W2GeSiO8 in C2/m
functional: DFT-PBEsol
density of states within about 0.4 eV of the Fermi energy: 0.310 states/eV per atom

ordered Ge1.5Sn1.5N4 in R-3m
functional: DFT-PBEsol
theoretical density: 7.037 g/cm³
average distance from each atom to its closest neighbor: 1.976 angstrom
unit-cell edge length a: 6.121 angstrom
length of lattice vector c: 14.97 angstrom
⟨d⟩ from the Sn site to its 6 NNs: 2.153 angstrom

Sr2AlNbO6 in P4/mmm, -1% biaxial strain in the (100) plane
functional: B3LYP
theoretical minimum vertical band gap: 2.669 eV

Ti in P6/mmm
functional: DFT-r2SCAN
bulk modulus K: 121 GPa
experiment: bulk modulus = 107 GPa (equation of state from high pressure-temperature diffraction)

TiMo2SnS8 in C2/m, +0.8% biaxial strain in the (001) plane
functional: GFN1-xTB (tight binding)
density of states within about 0.4 eV of the Fermi energy: 0.684 states/eV per atom
E(ε) − E(0): 0.691 meV/atom
⟨σ∥⟩ (tension positive): 0.564 GPa

Hf2Ta3NbC6 in Pm, -2% biaxial strain in the (001) plane
functional: DFT-r2SCAN
unit-cell edge length a: 5.429 angstrom
lattice constant b: 3.134 angstrom
length of lattice vector c: 7.918 angstrom
theoretical density: 13.12 g/cm³
average distance from each atom to its closest neighbor: 2.225 angstrom
shortest bond length from Nb to its first coordination sphere: 2.230 angstrom

VSnS4 in P3m1
functional: MACE-MPA-0+D3(BJ) (machine-learned potential)
remark: without LO-TO splitting
top zone-centre optical mode: 361 cm^-1

zinc-blende tin carbide
functional: DFT-r2SCAN
theoretical density: 6.736 g/cm³
average distance from each atom to its closest neighbor: 2.187 angstrom
unit-cell edge length a: 5.051 angstrom
⟨d⟩ from the Sn site to its 4 NNs: 2.187 angstrom

Pb2Ti2P3Cl3 in P-6m2, at 1.5 GPa
functional: DFT-PBEsol
theoretical band-gap energy: 0.00 eV

lead selenide (PbSe) in P6_3/mmc
functional: rVV10
ΔEf: -0.43 eV per atom
experiment: PbSe (Fm-3m): formation enthalpy = -102.9 kJ/mol, or -0.5332 eV/atom (298 K)

LaBiAl2O6 in I-42m, -1% uniaxial strain along [001]
functional: DFT-r2SCAN
theoretical minimum vertical band gap: 3.099 eV

Ga6SeS5 in Cm
functional: PBE+D3
remark: doubtful: it includes the strain energy of another functional's geometry
ΔEf: -0.79 eV per atom

Pd6GeSi2 in P-62m
functional: SevenNet-0 (machine-learned potential)
remark: doubtful: it relaxed to a cell whose proportions differ from the given one's by over 8%
ΔEf: -0.62 eV per atom

Ca2LaCP in P4mm, at 6 GPa
functional: DFT-r2SCAN
density of states within about 0.2 eV of the Fermi energy: 0.271 states/eV per atom

KFeTi2O6 in P4/mmm
functional: optB88-vdW
net magnetization: 0.50 Bohr magnetons per atom

rhenium (Re) in P6_3/mmc
functional: PET-MAD-S 1.6 (machine-learned potential)
remark: without LO-TO splitting
top zone-centre optical mode: 154 cm^-1